{"formula": "ordered Ga0.5Al0.5N", "sg": "P4/mmm", "xc": "PBE0@PBE", "theoretical band gap Eg [eV]": 3.10}
{"formula": "chalcopyrite AgGaS2", "sg": "I-42d", "case": "started as Cc", "xc": "PBE", "volume [Å³ per atom]": 22.1, "experiment": "volume 21.15 Å³/atom (diffraction)"}
{"formula": "BaFeF4", "sg": "Cmc21", "case": "ferromagnetic order", "xc": "WC", "volume [Å³ per atom]": 14.9, "experiment": "BaFeF4 (Cmc21): volume 15.33 Å³/atom (diffraction)"}
{"formula": "Sn4S7Se", "sg": "Pm", "xc": "PET-OMAD-S+D3(BJ) (machine-learned potential)", "wavenumber of the lowest-lying optical phonon at the Brillouin zone centre (negative if imaginary) [1/cm]": 35.37}
{"formula": "Cu6SeS5", "sg": "P3m1", "case": "at 3 GPa", "xc": "PBE+D3(BJ)", "density of states within about 0.4 eV of the Fermi energy [states/eV per atom]": 0.320}
{"formula": "HgZnBiI", "sg": "P3m1", "xc": "PET-OMat-S (machine-learned potential)", "volume [Å³ per atom]": 37.6}
{"formula": "antiperovskite MgCo3C", "xc": "SCAN", "largest local magnetic moment (spin contribution) [μ_B]": 1.320}
{"formula": "Zn2CdO3", "sg": "Cmc21", "case": "(001)-plane biaxial strain: +1%", "xc": "PBE", "volume [Å³ per atom]": 13.8}
{"formula": "brookite (TiO2)", "xc": "GFN1-xTB (tight binding)", "hole eff. mass (directional harmonic avg.) [m_0]": 2.783, "experiment": "TiO2 (anatase, I41/amd): hole mass 0.8 m_e (298 K)"}
{"formula": "Pb5C3Ge2", "sg": "P3m1", "case": "at 1.5 GPa", "xc": "r2SCAN", "volume [Å³ per atom]": 23.0}
{"formula": "ordered Ta0.5Nb0.5N", "sg": "Cm", "case": "(010)-plane biaxial strain: -2%", "xc": "PBEsol", "density of states within about 0.4 eV of the Fermi energy [states/eV per atom]": 0.512, "strain energy per atom [meV per atom]": 8.895, "mean in-plane stress σ∥ (positive = tensile) [GPa]": -4.914}
{"formula": "ordered Sc0.6In0.4N", "sg": "R-3m", "case": "(0001)-plane biaxial strain: -3%", "xc": "PET-MAD-S 1.6 (machine-learned potential)", "volume [Å³ per atom]": 11.3}
{"formula": "NbW3Se8", "sg": "Imm2", "case": "+1.5% shear strain between [001] and [010]", "xc": "GFN1-xTB (tight binding)", "density of states within about 0.4 eV of the Fermi energy [states/eV per atom]": 0.358}
{"formula": "Pd2LiBi", "sg": "Fm-3m", "xc": "PBE", "density of states within about 0.4 eV of the Fermi energy [states/eV per atom]": 0.436}
{"formula": "Hf3S5Te", "case": "two-dimensional structure, biaxial in-plane strain ε = +6%", "xc": "PBE", "remark": "doubtful", "E_vac − E_VBM [eV]": 6.28}
{"formula": "NbTi3O8", "sg": "Pmm2", "case": "(010)-plane biaxial strain: +1.2%", "xc": "MACE-MPA-0 (machine-learned potential)", "strain energy per atom [meV per atom]": 2.328, "mean in-plane stress σ∥ (positive = tensile) [GPa]": 1.692}
{"formula": "hcp Ir", "sg": "P63/mmc", "case": "-3% biaxial strain in the (0001) plane, other dimensions held", "xc": "PBE", "wavenumber of the lowest-lying optical phonon at the Brillouin zone centre (negative if imaginary) [1/cm]": 126.8}
{"formula": "SnSi5C6", "sg": "Cm", "case": "-1% biaxial strain in the (001) plane", "xc": "SevenNet-l3i5 (machine-learned potential)", "strain energy per atom [meV per atom]": 3.403, "mean in-plane stress σ∥ (positive = tensile) [GPa]": -4.941}
{"formula": "ordered W0.2Mo0.8", "sg": "Fmmm", "case": "(001)-plane biaxial strain: +2%", "xc": "PBE", "lattice parameter along the a axis [Å]": 3.230, "b lattice parameter [Å]": 4.574, "cell parameter along the c axis [Å]": 21.98, "mass density [g/cm3]": 11.61, "average distance from each atom to its closest neighbor [Å]": 2.725, "d_min(W–first shell) [Å]": 2.733}
{"formula": "Sc2PtPdBi2", "sg": "R3m", "case": "on the lattice of Y2PtPdBi2", "xc": "PBEsol", "average distance from each atom to its closest neighbor [Å]": 2.856, "average distance from the Sc site to its 4 nearest neighbors [Å]": 2.874}
{"formula": "KLi3GeO4", "sg": "P-1", "case": "-1.5% (001) biaxial strain, out-of-plane dimension fixed", "xc": "PBE0@PBE", "theoretical direct band gap [eV]": 6.347}
{"formula": "Fe4Ni3", "sg": "Immm", "case": "(001)-plane biaxial strain: -1.2%", "xc": "PBEsol", "lattice parameter along the a axis [Å]": 2.447, "b lattice parameter [Å]": 3.456, "cell parameter along the c axis [Å]": 17.68, "mass density [g/cm3]": 8.873, "average distance from each atom to its closest neighbor [Å]": 2.447, "d_min(Ni–first shell) [Å]": 2.447}
{"formula": "A15 Zr3Au", "xc": "SevenNet-0 (machine-learned potential)", "remark": "without LO-TO splitting", "highest optical phonon frequency at Γ [1/cm]": 148}
{"formula": "wurtzite AlAs", "sg": "P63mc", "case": "-1.2% [11-20] uniaxial strain", "xc": "PBEsol", "static dielectric constant ε0": 11.5, "experiment": "unstrained AlAs (F-43m): static permittivity 10.6"}